Calculated properties

| Formula | Space group | Theory | Bulk elastic modulus [GPa] | lab value |
|---|---|---|---|---|
| TbZn | #221 | DFT (PBE) | 57 | - |
| CrB2 | #194 | r2SCAN meta-GGA | 278 | CrB2 (P6/mmm): bulk modulus = 230 GPa (powder, high-pressure X-ray diffraction) |